DFT results

crystal, space group, system, measured, method, volume [Å³/atom]
tetragonal TlSe, -, -, volume = 28.02 Å³/atom (diffraction), r²SCAN+rVV10, 28.3
A15 Nb3Pt, -, nonmagnetic calculation, Nb3Pt (Pm-3n): volume = 17.13 Å³/atom (diffraction), r²SCAN+rVV10, 17.1
K4CdV5O15Cl, P4, -, volume = 16.97 Å³/atom (diffraction), r2SCAN, 17.0
cubic Ba16MnSc7Mo8O48, "Fm-3m, #225", -, -, r²SCAN+U, 13.8
triclinic Sr24MgIr7O48, "P-1, #2", -, -, HSE06, 14.2
orthorhombic Mn2FeAl, "Imm2, #44", -, -, r2SCAN, 13.0
Pd2MnIn, Fm-3m, -, -, r2SCAN, 16.2
CaC2-I, -, -, CaC2 (P-1): volume = 16.32 Å³/atom (diffraction), B3LYP, 16.5